When orthorhombic CoSiTi (space group No. 62) is calculated with PBEsol, the cell volume per atom is 12.6 Å3/atom. We ran EAM (force field) on Pt7Co (space group I4/mmm) (remark: not the ground state) and found that its cell volume per atom is 14.5 Å3/atom. When monoclinic LaMoN<sub>3</sub> (space group No. 11) (+1% biaxial strain in the (001) plane) is calculated with HSE06, the cell volume per atom is 16.8 Å3/atom. When monoclinic FeS<sub>6</sub>V<sub>2</sub> (space group No. 12) (-1% uniaxial strain along [010]) is calculated with r2SCAN+D3(BJ), the cell volume per atom is 16.8 Å3/atom. We ran PET-OMat-S (machine-learned potential) on NpGa3 (space group P4/mmm) (+1.5% uniaxial strain along [110]) (remark: not the ground state) and found that its cell volume per atom is 19.6 Å3/atom. We ran PBEsol on triclinic CsHP (space group No. 1) and found that its cell volume per atom is 30.8 Å3/atom. When tetragonal CoMo<sub>8</sub> (space group No. 139) is calculated with SevenNet-0 (machine-learned potential), the cell volume per atom is 15.4 Å3/atom. We ran r²SCAN on orthorhombic GaMo (space group No. 62) and found that its cell volume per atom is 15.2 Å3/atom. When tetragonal AlAuTi<sub>2</sub> (space group No. 139) is calculated with SCAN+rVV10, the cell volume per atom is 15.8 Å3/atom. We ran PET-MAD-S 1.6 (machine-learned potential) on orthorhombic GeSiTaZr<sub>2</sub> (space group No. 26) and found that its cell volume per atom is 18.0 Å3/atom. When orthorhombic CoGa<sub>2</sub>Zr (space group No. 63) is calculated with vdW-DF2, the cell volume per atom is 16.6 Å3/atom. Experiment gives CdS (F-43m) a volume of 24.81 Å³/atom (diffraction). We ran LDA on zinc-blende CdS (space group F-43m) and found that its cell volume per atom is 23.8 Å3/atom.